## K2Na2CuPdS4 [Cm]
DFT-PBEsol results
heat of formation: -0.81 eV atom⁻¹

## BaMg₂Ag₄Zn [R3̄m], neutral Mg(Ba) defect, 32-atom cell, chemical potentials of the pure elements
DFT-PBEsol results
E_f: 1.37 eV

## RbCaVI₄Cl₂ [C2]
mBEEF results
magnetic moment: 0.22 μ_B/atom

## PdTl₂ [I4/mcm]
DFT-r2SCAN results
length of lattice vector a: 6.790 Å
lattice parameter c: 5.866 Å
mass per unit volume: 12.65 g/cm3
average nearest-neighbour interatomic distance: 2.924 Å
minimum nearest-neighbour distance: 2.924 Å
measured: a = 6.712, c = 5.748 Å (diffraction)

## Ta₂Mo₂C₃ (001) [C2/m], film thickness 5.2 Å
DFT-r2SCAN results
average nearest-neighbour interatomic distance: 2.053 Å
slab thickness between the outermost nuclei: 3.422 Å
minimum nearest-neighbour distance: 1.964 Å

## ZrSn₃S₇Se [P1], neutral Seᵢ defect, 24-atom cell, chemical potentials of the pure elements
DFT (LDA) results
remark: doubtful: it includes the strain energy of another functional's geometry
E_f: 0.35 eV

## Zn₃Ru₂OsF₁₈ [P3]
SevenNet-0 (machine-learned potential) results
Hill-averaged shear modulus G_H: 14.01 GPa
VRH-averaged elastic modulus E: 33.82 GPa
elastic tensor component C11: 31.51 GPa
elastic tensor component C12: 3.76 GPa
elastic tensor component C13: 16.28 GPa
elastic tensor component C33: 52.43 GPa

## Co₃Ni [Pm3̄m]
rev-vdW-DF2 results
remark: doubtful
⟨v_F⟩: 2.885 10⁵ m/s

## CoP₂O₇ [C2], S(O) defect (site 1 of 4), substitution level 1/21
DFT-PBEsol results
remark: doubtful: the moment doesn't fit the electron count, so bands are partly filled on this k-mesh
density of states within about 0.4 eV of the Fermi energy: 0.444 states/eV per atom
degree of spin polarisation around E_F: -42.72 %
cell spin magnetic moment: 6.876 μ_B
maximum atom-resolved spin moment: 2.969 μ_B

## MgPt₃O₈ [R3̄m], neutral Cuᵢ defect, 48-atom cell, chemical potentials of the pure elements
DFT (LDA) results
remark: doubtful: it includes the strain energy of another functional's geometry
E_f: -1.54 eV

## TiAl3-type Pd₃In, As(In) defect, substitution level 1/8
DFT-HSE06 results
density of states within about 0.4 eV of the Fermi energy: 0.272 states/eV per atom

## MgMn₂F₆ [R3̄]
MACE-MPA-0 (machine-learned potential) results
atomic volume: 16.8 Å^3/atom

## ordered Mg₀.₅Hg₀.₅Se (100) [Pna2₁], film thickness 14.8 Å
DFT-HSE06 results
electron affinity (EA): 4.29 eV

## ordered Cd₀.₅Hg₀.₅Te (110) [I4̄2d], film thickness 11.5 Å
BLYP results
remark: doubtful: it includes the strain energy of another functional's geometry
γ_surf: 0.12 J/m^2

## Li3NbO4 [I-43m], K substituting for Li, 1 in 12
DFT-HSE06 results
average bond length at the dopant site (6 nearest neighbors): 2.521 Å
relative change in mean atomic volume: 13.32 %

## ordered InSe₀.₂₅S₁.₇₅ [Cm]
r²SCAN+D3(BJ) results
remark: doubtful
average high-frequency dielectric constant: 7.073
directionally averaged long-wavelength refractive index: 2.660